Sr2TiMoO6 in I4/m, +1% biaxial strain in the (110) plane by PBEsol -> lattice constant c 7.921 Å, density 5.637 g/cm³, mean distance to the nearest neighbour 2.117 Å, shortest distance from Mo to its first shell of neighbours 1.955 Å, longest distance from Mo to its first shell of neighbours 1.979 Å, strain normal to the (110) plane -0.532 %
trigonal LiCrAsBr in P3m1, no. 156 by PBEsol+U -> volume 19.3 Å³/atom
trigonal Al3As2Sb in P3m1, no. 156 by PW91 (remark: doubtful: it includes the strain energy of another functional's geometry) -> formation energy -0.38 eV/atom
trigonal Ga3P2As in P3m1, no. 156, +1.5% shear strain between [11-20] and [0001] by PBEsol (remark: doubtful) -> electron effective mass 0.18 m_e
tetragonal Sr2ZrSnO6 in I4/m, no. 87 by vdW-DF -> volume 14.5 Å³/atom
trigonal InGaAlAs3 in P3m1, no. 156 by PBEsol -> density 4.916 g/cm³, mean distance to the nearest neighbour 2.479 Å, lattice constant a 4.110 Å, lattice constant c 10.08 Å, mean distance from the As site to its 4 nearest neighbours 2.519 Å
cubic Lu2Si2O7 in Fd-3m, no. 227, -0.5% uniaxial strain along [110] by PBEsol -> energy relative to the unstrained cell 0.337 meV/atom, uniaxial stress, positive in tension -1.807 GPa
cubic CuIn2O4 in Fd-3m, no. 227 by PBEsol -> density of states within about 0.4 eV of the Fermi level 0.525 states/eV per atom, spin polarisation near the Fermi level -69.14 %, shear modulus (Hill average) 38.92 GPa, Young's modulus (Hill average) 107.2 GPa, elastic constant C11 178.6 GPa, elastic constant C12 129.2 GPa
tetragonal BaCaSn2O6 in P4/mmm, no. 123, on the lattice of BaPbSn2O6 by PBEsol -> mean distance to the nearest neighbour 2.206 Å, mean distance from the Ca site to its 12 nearest neighbours 2.857 Å
tetragonal Bi2ScAlO6 in P4/mmm, no. 123, at 8 GPa by TPSS -> electron effective mass 0.16 m_e
monoclinic TaSnPt2Te8 in P2/m, no. 10 by r2SCAN (remark: doubtful: it relaxed to a cell whose proportions differ from the given one's by over 8%) -> computed band gap 0.00 eV
NbReS2Se2 in P-6m2, -1% uniaxial strain along [1-100] by rev-vdW-DF2 -> density of states within about 0.2 eV of the Fermi level 0.750 states/eV per atom, energy relative to the unstrained cell 0.721 meV/atom, uniaxial stress, positive in tension -1.012 GPa
cubic perovskite SnTiO3 by PBEsol -> volume 11.9 Å³/atom
cubic SbTe in Fm-3m, no. 225 by PBE (remark: doubtful) -> density of states within about 0.2 eV of the Fermi level 0.718 states/eV per atom, mean Fermi velocity 12.45 10⁵ m/s
Si3C2Ge in Imm2, -1% biaxial strain in the (001) plane by r2SCAN (remark: doubtful) -> energy relative to the unstrained cell 2.376 meV/atom
cubic Ba4MoMn3O12 in Im-3m, no. 229 by PBE+U -> lattice constant a 8.090 Å
GaGeInO4 in R3m by r2SCAN (remark: without LO-TO splitting) -> highest zone-center phonon 707 cm-1
orthorhombic TaMo in Cmmm, no. 65 by PBEsol -> density of states within about 0.4 eV of the Fermi level 0.751 states/eV per atom
orthorhombic EuCrBC in Pmmn, no. 59 by PBE+U -> largest spin moment on one atom 6.700 μB
rhombohedral ordered Ge1.5Si1.5N4 in R3, no. 146 by r2SCAN -> electron effective mass 0.37 m_e
RuAs4 in P21/c by LAK -> computed smallest direct gap 0.675 eV
orthorhombic GeO2 in C2221, no. 20 by HSEsol -> computed smallest direct gap 5.132 eV [lab value: GeO2 (rutile, P42/mnm): band gap 4.68 eV]
trigonal CaSnPbCl6 in P312, no. 149, -2.4% biaxial strain in the (0001) plane by revTPSS -> hole mass (harmonic mean over directions) 0.906 m_e
Bi5SbSeTe8, 2D slab by PBEsol -> lattice constant a 4.298 Å, lattice constant b 22.39 Å, mean distance to the nearest neighbour 3.039 Å, height between the outermost atoms 7.478 Å, shortest distance from Sb to its first shell of neighbours 2.951 Å, longest distance from Sb to its first shell of neighbours 3.151 Å
tetragonal CaMnBi2 in P4/nmm, no. 129 by PBE (remark: not the ground state) -> volume 27.4 Å³/atom [lab value: volume 28.05 Å³/atom (diffraction)]
orthorhombic VMo2Si6 in Fmmm, no. 69, +3% biaxial strain in the (100) plane by RPBE -> density of states within about 0.2 eV of the Fermi level 0.365 states/eV per atom
rhombohedral NaBiS2 in R-3m, no. 166, +2.25% biaxial strain in the (0001) plane by PBE -> volume 25.1 Å³/atom
monoclinic GeSiN2O in P21, no. 4, +1.5% biaxial strain in the (100) plane by GW (G0W0@PBE) -> computed smallest direct gap 5.489 eV
monoclinic GeSi2O6 in C2, no. 5, +2.4% uniaxial strain along [100] by HSE03 -> computed smallest direct gap 6.507 eV
MoSeTe, 2D slab by r2SCAN -> computed band gap 1.33 eV
rhombohedral PbZn2I6 in R3m, no. 160 by MACE-MPA-0+D3(BJ) (machine-learned potential) (remark: without LO-TO splitting) -> highest zone-center phonon 152 cm-1
MnTe in P63/mmc, at 4 GPa by WC -> density of states at the Fermi level 1.109 states/eV per atom, mean Fermi velocity 2.542 10⁵ m/s, spin polarisation near the Fermi level -34.76 %, largest spin moment on one atom 1.556 μB [lab value: MnTe (NiAs type, P63/mmc) at ambient pressure: ordered moment 5 μB (for Mn)]